First-principles data

## tetragonal KCuBi2O2S2 (No. 115)
rev-vdW-DF2 results
volume: 18.8 Å^3/atom

## NbGaO2 (R-3m)
r2SCAN meta-GGA results
volume: 12.6 Å^3/atom

## MoSn3S2Se6 (P3m1)
r2SCAN+rVV10 results
volume: 24.1 Å^3/atom

## CsLuCl2Br2 (R3m)
r2SCAN meta-GGA results
volume: 33.7 Å^3/atom

## rhombohedral Sc2Rh4ZnIn (No. 166)
r2SCAN+rVV10 results
volume: 15.4 Å^3/atom

## orthorhombic WMn2B4 (No. 71), biaxial ε∥ = +3%, (010) plane
GGA-PBEsol results
volume: 8.7 Å^3/atom

## trigonal SnBi4S7 (No. 164)
rev-vdW-DF2 results
volume: 25.8 Å^3/atom

## triclinic CF5NS2 (No. 2)
rev-vdW-DF2 results
remark: doubtful: two programs disagree under rev-vdW-DF2
volume: 14.7 Å^3/atom
measured: volume = 15.72 Å³/atom (diffraction)

## In2TiF6 (P-3m1)
PET-MAD-S 1.6 (machine-learned potential) results
volume: 16.0 Å^3/atom

## orthorhombic Pt3Cu2Zn3 (No. 71)
GGA-PBEsol results
volume: 13.4 Å^3/atom

## LiTlO (Pmmn)
GGA-PBEsol results
volume: 16.2 Å^3/atom

## hexagonal ordered La3In0.5Ga0.5 (No. 187), pressurized to 1 GPa
r2SCAN meta-GGA results
volume: 30.7 Å^3/atom

## orthorhombic Li4AuCu3 (No. 25)
PET-OMat-S (machine-learned potential) results
volume: 14.2 Å^3/atom

## tetragonal NaMnAs (No. 129), pressurized to 4.5 GPa
HSE06 hybrid DFT results
remark: doubtful: it relaxed to a cell whose proportions differ from the given one's by over 8%
volume: 20.4 Å^3/atom

## tetragonal Sr2CoPd3Ge4 (No. 115)
PET-OMat-S (machine-learned potential) results
volume: 19.7 Å^3/atom

## monoclinic In8Sb2AsP3 (No. 6)
r2SCAN+rVV10 results
volume: 24.0 Å^3/atom

## triclinic C12H14N4O6Zn (No. 2), pressurized to 2 GPa
r2SCAN+D4 results
volume: 8.5 Å^3/atom
measured: C12H14N4O6Zn (P-1) at ambient pressure: volume = 9.92 Å³/atom (293 K, diffraction)

## Mg3ZnO4 (Pmmm), +2% biaxial strain in the (100) plane
PET-OMat-S+D3(BJ) (machine-learned potential) results
volume: 9.8 Å^3/atom

## TaFe4Zn (F-43m)
HISS results
remark: doubtful
volume: 14.0 Å^3/atom

## trigonal InAl2 (No. 164)
WC results
volume: 19.8 Å^3/atom

## Zr4PbCdC2 (P-6m2)
GGA-PBEsol results
volume: 18.0 Å^3/atom

## monoclinic In5GaN5As (No. 8), biaxial ε∥ = +1%, (001) plane
GFN1-xTB (tight binding) results
volume: 17.8 Å^3/atom

## monoclinic MoWCoNi2Si4 (No. 5), pressurized to 16 GPa
r2SCAN meta-GGA results
volume: 12.9 Å^3/atom

## tetragonal RhAg3Cu4 (No. 139)
r2SCAN meta-GGA results
volume: 13.9 Å^3/atom